YScAlN3 (P3m1, #156), under biaxial strain of -2% in the (0001) plane by PBEsol on HSE06 bands + spin-orbit coupling => electron mobility at 300 K (mean over directions) 522.0 cm²/(V s), electron mobility at 300 K (in the strained plane, on average) 523.5 cm²/(V s), electron mobility at 300 K (normal to the strained plane) 519.1 cm²/(V s), hole mobility at 300 K (mean over directions) 304.9 cm²/(V s), hole mobility at 300 K (in the strained plane, on average) 197.7 cm²/(V s), hole mobility at 300 K (normal to the strained plane) 519.4 cm²/(V s)
CdTe, under biaxial strain of +2.4% in the (001) plane by PBEsol on HSE06 bands + spin-orbit coupling => electron mobility at 300 K (mean over directions) 1293 cm²/(V s), electron mobility at 300 K (in the strained plane, on average) 1283 cm²/(V s), electron mobility at 300 K (normal to the strained plane) 1313 cm²/(V s), hole mobility at 300 K (mean over directions) 149.9 cm²/(V s), hole mobility at 300 K (in the strained plane, on average) 121.1 cm²/(V s), hole mobility at 300 K (normal to the strained plane) 207.4 cm²/(V s) [measured: unstrained CdTe (F-43m): hole mobility 100 cm²/(V s) (295 K); unstrained CdTe (zincblende, F-43m): electron mobility 1000 cm²/(V s) (300 K)]
wurtzite BP, +2% uniaxial deformation along [0001] by PBEsol on HSE06 bands + spin-orbit coupling (remark: doubtful) => electron mobility at 300 K (mean over directions) 3193 cm²/(V s), electron mobility at 300 K (along the stress) 4411 cm²/(V s), electron mobility at 300 K (across the stress, on average) 2584 cm²/(V s), hole mobility at 300 K (mean over directions) 1905 cm²/(V s), hole mobility at 300 K (along the stress) 1520 cm²/(V s), hole mobility at 300 K (across the stress, on average) 2097 cm²/(V s) [measured: unstrained BP (sphalerite, low-temperature, F-43m): hole mobility 70 cm²/(V s) (298 K); unstrained BP (zincblende, F-43m): electron mobility 40 cm²/(V s) (300 K, approximate)]
3C-SiC (F-43m), at 10 GPa by PBEsol on HSE06 bands + spin-orbit coupling => electron mobility at 300 K (mean over directions) 2194 cm²/(V s), hole mobility at 300 K (mean over directions) 157.0 cm²/(V s) [measured: SiC (3C, F-43m) at ambient pressure: electron mobility 1000 cm²/(V s) (low field), hole mobility 40 cm²/(V s) (300 K, maximum)]
Ca3NSb (Pm-3m), +1.2% uniaxial strain along [001] by PBEsol on HSE06 bands + spin-orbit coupling => electron mobility at 300 K (mean over directions) 190.8 cm²/(V s), electron mobility at 300 K (along the stress) 292.0 cm²/(V s), electron mobility at 300 K (across the stress, on average) 140.1 cm²/(V s), hole mobility at 300 K (mean over directions) 266.0 cm²/(V s), hole mobility at 300 K (along the stress) 214.5 cm²/(V s), hole mobility at 300 K (across the stress, on average) 291.8 cm²/(V s)
zinc-blende CdS (F-43m, #216) by PBEsol on HSE06 bands + spin-orbit coupling => electron mobility at 300 K (mean over directions) 383.2 cm²/(V s), hole mobility at 300 K (mean over directions) 30.19 cm²/(V s) [measured: electron mobility 20 cm²/(V s) (sphalerite); CdS (hexagonal, P63mc): hole mobility 50 cm²/(V s) (300 K, highest reported)]
rock-salt CaSe, +0.75% uniaxial deformation along [001] by PBEsol on HSE06 bands + spin-orbit coupling => electron mobility at 300 K (mean over directions) 72.78 cm²/(V s), electron mobility at 300 K (along the stress) 73.77 cm²/(V s), electron mobility at 300 K (across the stress, on average) 72.28 cm²/(V s), hole mobility at 300 K (mean over directions) 42.78 cm²/(V s), hole mobility at 300 K (along the stress) 41.06 cm²/(V s), hole mobility at 300 K (across the stress, on average) 43.65 cm²/(V s)
MgGeN2 (R-3m), -0.8% uniaxial strain along [0001] by PBEsol on HSE06 bands + spin-orbit coupling => electron mobility at 300 K (mean over directions) 395.4 cm²/(V s), electron mobility at 300 K (along the stress) 298.7 cm²/(V s), electron mobility at 300 K (across the stress, on average) 443.7 cm²/(V s), hole mobility at 300 K (mean over directions) 67.08 cm²/(V s), hole mobility at 300 K (along the stress) 19.51 cm²/(V s), hole mobility at 300 K (across the stress, on average) 90.87 cm²/(V s)
TiSiC2 (R3m, #160), under biaxial strain of -0.75% in the (0001) plane by PBEsol on HSE06 bands + spin-orbit coupling (remark: doubtful) => electron mobility at 300 K (mean over directions) 59.10 cm²/(V s), electron mobility at 300 K (in the strained plane, on average) 62.13 cm²/(V s), electron mobility at 300 K (normal to the strained plane) 53.03 cm²/(V s)
SrGaGeH (P3m1, #156) by PBEsol on HSE06 bands + spin-orbit coupling => electron mobility at 300 K (mean over directions) 219.2 cm²/(V s), electron mobility at 300 K (in the basal plane) 294.1 cm²/(V s), electron mobility at 300 K (along c) 69.53 cm²/(V s), electron mobility at 300 K (in the strained plane, on average) 294.1 cm²/(V s), electron mobility at 300 K (normal to the strained plane) 69.53 cm²/(V s), hole mobility at 300 K (mean over directions) 359.0 cm²/(V s)
MgZnO2 (P4/mmm), +1.5% shear strain between [001] and [100] by PBEsol on HSE06 bands + spin-orbit coupling => electron mobility at 300 K (mean over directions) 314.9 cm²/(V s)
GaAl2N3 (I4/mmm, #139), under biaxial strain of -1.5% in the (100) plane by PBEsol on HSE06 bands + spin-orbit coupling => electron mobility at 300 K (mean over directions) 334.4 cm²/(V s), electron mobility at 300 K (in the strained plane, on average) 320.5 cm²/(V s), electron mobility at 300 K (normal to the strained plane) 362.2 cm²/(V s), hole mobility at 300 K (mean over directions) 128.0 cm²/(V s), hole mobility at 300 K (in the strained plane, on average) 136.4 cm²/(V s), hole mobility at 300 K (normal to the strained plane) 111.0 cm²/(V s)